## niobium tungsten molybdenum selenide (NbW2MoSe8) (P-6m2)
GGA-PBE results
remark: doubtful: it includes the strain energy of another functional's geometry
E_form: -0.6 eV per atom

## nickel monoaluminide (P213)
GGA-PBEsol results
atomic volume: 12 Å³ per atom
lab value: NiAl (Pm-3m): volume = 11.96 Å³/atom (diffraction)

## wurtzite cadmium oxide (P63mc)
B3LYP results
calculated band gap: 1.4 eV
lab value: CdO (phase not stated): band gap = 0.84 eV (low-temperature data where available)

## W3Ge2Si4 (Cm), +1.5% biaxial strain in the (100) plane
LAK results
remark: doubtful
electronic density of states near the Fermi level (within about 0.2 eV): 0.082 states/eV per atom

## normal spinel magnesium orthotitanate
rigid-ion Morse (force field) results
atomic volume: 11 Å³ per atom

## 4H-zinc sulfide
GGA-PBE results
CBM effective mass: 0.17 m0
lab value: ZnS (phase not stated): electron mass = 0.28 m_e (300 K)

## ordered Si0.25Ge0.75O2 (Immm), -3% isotropic strain within the (001) plane
rigid-ion Morse (force field) results
E_strain: 37.19 meV per atom
half-trace of the in-plane stress tensor (compression negative): -22.94 GPa

## GaAlN2 (P3m1), -1% biaxial strain in the (0001) plane
GGA-PBE results
E_strain: 3.049 meV per atom
half-trace of the in-plane stress tensor (compression negative): -4.411 GPa